Calculated properties

SOGGA11-X run on cubic strontium titanium trioxide finished: strong-absorption edge at α = 10 × 10⁴ cm⁻¹ = 6.066 eV, 589 nm reflectivity = 11.97 %, refractive index at a wavelength of 589 nm = 2.058, k (589 nm) = 0.000, refractive index at a wavelength of 193 nm = 2.845, k (193 nm) = 0.455 [observed: refractive index 2.4254 (at 560 nm, 293 K)]